Calculated properties

PET-MAD-S 1.6 (machine-learned potential) run on fluorite-type cobalt disilicide in Fm-3m, (110)-plane biaxial strain: -1.5% finished: lowest Γ-point phonon frequency excluding acoustic modes (imaginary reported as negative) = 306.0 cm-1
DFT (LDA) run on monoclinic MoTiAgAl₆ in P2, external pressure of 7.5 GPa finished: DOS within ~0.2 eV of EF = 0.663 states/eV per atom
DFT-PBEsol run on beta-zirconium finished: Young's modulus E in the Hill approximation = 30.06 GPa, ν_VRH = 0.448 [experimental value: Zr (P63/mmc): Young's modulus 96.5 GPa (297 K, crystal bar), Poisson's ratio 0.34 (polycrystal, 295 K)]
DFT-PBEsol run on tetragonal Cu₂CoMnO₄ in I-4m2, (001)-plane biaxial strain: -0.5% finished: DOS within ~0.2 eV of EF = 0.416 states/eV per atom, spin polarisation near the Fermi level = 39.81 %, max. atomic spin moment ms = 3.569 μB, E(ε) − E(0) = 0.470 meV per atom, ⟨σ∥⟩ (tension positive) = -1.527 GPa
PET-OMat-S (machine-learned potential) run on monoclinic ordered Ge₀.₁₂₅Si₀.₈₇₅ in Pm finished: bulk modulus K = 82 GPa
DFT-PBEsol run on Cd3ZnS4 in P3m1 finished: theoretical Eg = 1.16 eV
DFT-PBEsol run on tetragonal NaCuVN₂ in P-4m2 finished: theoretical Eg = 0.00 eV
WC run on Ta3WC4 in R-3m finished: DOS within ~0.2 eV of EF = 0.339 states/eV per atom